BaGa₂Se₄ (#66), +2.25% biaxial strain in the (010) plane / DD-r2SCANH / computed energy band gap: 3.20 eV
TaMoCo₅Pt (#123) / MACE-MPA-0 (machine-learned potential) / atomic volume: 12.6 Å3/atom
Zr₂Ti₂Ru₃N₇ (#160), -1.5% biaxial strain in the (0001) plane / r²SCAN / cell parameter a: 3.139 angstrom / c-axis length: 50.31 angstrom / crystal density: 7.884 g/cm³ / ⟨dNN⟩: 2.100 angstrom / minimum distance from Ti to its nearest neighbors: 2.008 angstrom / longest Ti–neighbour distance in the first coordination sphere: 2.282 angstrom
Y4SeTe5 (C2/m), +2.4% biaxial strain in the (010) plane, other dimensions held / HSE06 / computed direct band gap: 0.546 eV / strain energy: 9.017 meV/atom / half-trace of the in-plane stress tensor (compression negative): 1.674 GPa
Cd2Zn2SSe3 (P3m1) / vdW-DF-C09 / hole eff. mass (directional harmonic avg.): 0.291 m_e
TiRh (#123), -1% biaxial strain in the (001) plane / CHGNet 0.3.0 (machine-learned potential) / atomic volume: 15.0 Å3/atom [lab value: unstrained TiRh (P4/mmm): volume = 14.60 Å³/atom (diffraction)]
RbKNaBi (#186) / PBEsol / computed energy band gap: 0.00 eV
AuNa2AsS4 (Pmn21), on the lattice of AgNa2AsS4 / HSE06 / computed direct band gap: 2.004 eV